Computed values

Within SCAN, rock-salt AlP is found to have a volume of 15.9 Å³/atom.
nickel zirconium oxide (NiZrO3) (space group #161) was studied in SevenNet-l3i5 (machine-learned potential), where its volume equals 11.7 Å³/atom.
Within DFT-PBEsol, Ti8CN3 (space group #21) is found to have a volume of 12.5 Å³/atom.
Within DFT-r2SCAN, LaY (space group P-6m2) (at 2 GPa) is found to have a volume of 33.5 Å³/atom.
Within DFT-PBE, cubic HgTe (space group #216) is found to have a volume of 37.2 Å³/atom. In experiments on it, the volume is 33.85 Å³/atom (diffraction).
PbOSe (space group #198) was studied in DFT-r2SCAN, where its volume equals 19.5 Å³/atom.
HfZrO4 (space group P-4m2) (at 4 GPa) was studied in DFT-PBEsol, where its volume equals 10.7 Å³/atom.
Within DFT-r2SCAN, SrPbTi2O6 (space group P4/mmm) is found to have a volume of 12.1 Å³/atom.
PbTiO2S (space group P4/mmm) was studied in DFT (LDA), where its volume equals 14.7 Å³/atom.
Within DFT (LDA), In4Al2N5P (space group #156) is found to have a volume of 14.9 Å³/atom.
Within CHGNet 0.3.0 (machine-learned potential), MgCu6Zn (space group P4/mmm) (+0.8% biaxial strain in the (110) plane) is found to have a volume of 12.9 Å³/atom.
Within DFT-r2SCAN, rock-salt ScSe (space group #225) (+1.6% [111] uniaxial strain) is found to have a volume of 20.5 Å³/atom. Experimentally, unstrained ScSe (Fm-3m) has a volume of 20.09 Å³/atom (diffraction).
Si2CGe (space group #156) (at 16 GPa) was studied in PET-OMAD-S (machine-learned potential), where its volume equals 12.7 Å³/atom.
Sc2TiFe2Ge3 (space group Cmcm) was studied in DFT-PBE, where its volume equals 16.1 Å³/atom.
Within PET-OMAD-S (machine-learned potential), W3Ge2Si4 (space group #8) (at 2 GPa) is found to have a volume of 13.8 Å³/atom.
Within rigid-ion Morse (force field), strontium titanium tin oxide (Sr2TiSnO6) (space group #123) (at 6 GPa) is found to have a volume of 12.3 Å³/atom.
Within SevenNet-0 (machine-learned potential), Mg2CuGeO4 (space group #8) is found to have a volume of 10.7 Å³/atom.
gold cobalt arsenide (AuCoAs2) (space group #164) (biaxial ε∥ = -1.5%, (10-10) plane) was studied in PET-MAD-S 1.6 (machine-learned potential), where its volume equals 16.6 Å³/atom.
Within PET-OMAD-S (machine-learned potential), HfZrW3Ti3Si8 (space group #25) is found to have a volume of 15.3 Å³/atom.
Cd2Hg3S3Se2 (space group R3m) was studied in PET-OMAD-S (machine-learned potential), where its volume equals 26.4 Å³/atom.
Within DFT-PBEsol, indium aluminum telluride (InAlTe3) (space group #148) is found to have a volume of 29.0 Å³/atom.
tantalum titanium silicide (TaTi3Si4) (space group #47) was studied in PET-OMAD-S (machine-learned potential), where its volume equals 14.6 Å³/atom.
potassium magnesium hafnium oxide (K2MgHfO4) (space group #12) (+2% [001] uniaxial strain) was studied in DFT-PBEsol, where its volume equals 13.5 Å³/atom.
Within PET-OMAD-S+D3(BJ) (machine-learned potential), SiO2 (space group C2/c) is found to have a volume of 13.9 Å³/atom. When it is measured, the volume is 17.22 Å³/atom (diffraction).
Within rev-vdW-DF2, HgF (space group I4/mmm) is found to have a volume of 18.8 Å³/atom. When it is measured, the volume is 18.25 Å³/atom (diffraction).
Within PET-OMAD-S (machine-learned potential), intermetallic Y2Ru3Ni (space group #166) (biaxial ε∥ = +2%, (11-20) plane) is found to have a volume of 16.8 Å³/atom.
Within MACE-MPA-0 (machine-learned potential), strontium lead copper oxide (SrPbCuO3) (space group #44) (at 2.5 GPa) is found to have a volume of 14.9 Å³/atom.
Pb4ICl7 (space group #6) was studied in vdW-DF-cx, where its volume equals 27.2 Å³/atom.
platinum nickel sulfide (PtNiS2) (space group #47) (biaxial ε∥ = +3%, (001) plane) was studied in DFT-PBE, where its volume equals 18.3 Å³/atom.
magnesium europium germanide (Mg3EuGe3) (space group #63) was studied in PBE+U, where its volume equals 23.2 Å³/atom.
hexagonal CdS (+1% [11-20] uniaxial strain) was studied in DFT-PBEsol, where its volume equals 24.7 Å³/atom. Experimentally, unstrained CdS (P63mc) has a volume of 25.12 Å³/atom (diffraction).
Within DFT-r2SCAN, Hf3SiNb2N6 (space group #164) is found to have a volume of 10.8 Å³/atom.